Compound & Symmetry & System & Theory & Calculated minimum vertical band gap [eV] & lab value \\
\hline
trigonal SiSe$_2$ & P3$_1$21, trigonal & (0001) plane strained biaxially by +0.5% & RPBE & 1.800 & - \\
trigonal ZnSiN$_2$ & P3m1, trigonal & (0001) plane strained biaxially by +1.5% & PBE0@PBE & 2.631 & - \\
cubic Si$_3$N$_4$ & - & - & PBE+D4 & 3.407 & band gap = 4.8 eV (c (cubic)) \\
zincblende AlSb & - & uniaxially strained by -1% along [111] & PBE+D3 & 1.433 & unstrained AlSb (F-43m): smallest direct gap = 2.21 eV (298 K) \\
CsTlI₂ & P3̄m1 & - & PBE0@PBE & 4.501 & - \\
SrTiO3 & P4mm & - & GW (G₀W₀@LDA) & 3.986 & SrTiO3 (cubic perovskite, Pm-3m): smallest direct gap = 3.77 eV (single crystal, 300 K, spectroscopic ellipsometry) \\
Cd4HgSe5 & I-4m2 & +3% biaxial strain in the (100) plane, other dimensions held & HSE06 & 0.910 & - \\
tetragonal Ba$_4$Zr$_2$SnPbO$_{12}$ & I4/mmm, tetragonal & applied [110]–[001] shear of +1.12% & HSEsol & 2.651 & - \\